According to DFT-PBEsol, tetragonal NaLiSe (#129) has an elastic constant C33 of 55.31 GPa, an elastic constant C44 of 20.36 GPa, a Hill-averaged Poisson ratio of 0.233, an aggregate compressional wave velocity VP of 4.391 km s⁻¹, a speed of sound (shear waves, polycrystal) of 2.591 km s⁻¹ and a Debye temperature derived from elastic moduli of 316.4 K.
According to DFT-r2SCAN, trigonal MgHg2Zn3S6 (#156) (remark: without LO-TO splitting) has a maximum zone-center phonon frequency (no LO-TO splitting) of 388 1/cm.
At the DFT-r2SCAN level, monoclinic CuNbO3 (#12) (remark: without LO-TO splitting) shows a maximum zone-center phonon frequency (no LO-TO splitting) of 884 1/cm.
At the AM05 level, B1 ZrN (+6.75% shear deformation between [001] and [110]) (remark: doubtful) shows an energy difference ΔE with respect to the unstrained lattice of 18.82 meV per atom.
According to SevenNet-0 (machine-learned potential), orthorhombic SrMnIrAs2 (#22) has a cell volume per atom of 20.2 Å³ per atom.
At the DFT (LDA) level, TaNbAgNi (P4mm) shows a cell volume per atom of 15.2 Å³ per atom.
Experimentally, Cu2ZnGeSe4 (phase not stated) has a band gap of 1.6 eV (direct). At the vdW-DF-cx level, stannite Cu2ZnGeSe4 shows a calculated energy gap of 0.00 eV.
Experiment gives InN (P63mc) at ambient pressure a volume of 15.39 Å³/atom (diffraction). At the AM05 level, zinc-blende InN (at 2.5 GPa) shows a cell volume per atom of 15.2 Å³ per atom.